compound	space group	case	functional	remark	result	measured
tin carbide	P3m1, No. 156	-	DFT (LDA)	-	DOS near EF (about ±0.2 eV) 0.234 states/eV per atom	-
VMnP	P4/nmm	+3% biaxial strain in the (110) plane, other dimensions held	DFT-PBEsol	doubtful	net magnetization 0.36 μ_B/atom	-
MoCoBa4O8	Cmmm, No. 65	-	PBE+U	-	E_form -2.65 eV atom⁻¹	-
ordered Na0.75Li0.25I	P-43m, No. 215	-	PW91	-	stiffness matrix element C44 3.64 GPa	-
ordered Al0.75Ga0.25Sb	P-43m, No. 215	(001) in-plane biaxial strain of +1%	HSE06@PBE	-	calculated band gap Eg 0.93 eV	-
CsCl-type TiZn	-	-	PET-MAD-S 1.6 (machine-learned potential)	-	bulk modulus B 114 GPa	-
rutile SnO2	P42/mnm	-	rigid-ion Morse (force field)	-	atomic volume 12.0 Å³ per atom	volume 11.92 Å³/atom (diffraction)
TiSiC2	P3m1, No. 156	P3m1 chemical order, 38% hetero-pairs	DFT-r2SCAN	doubtful: it includes the strain energy of another functional's geometry	E − E(P63mc ordering) -15.55 meV per atom	-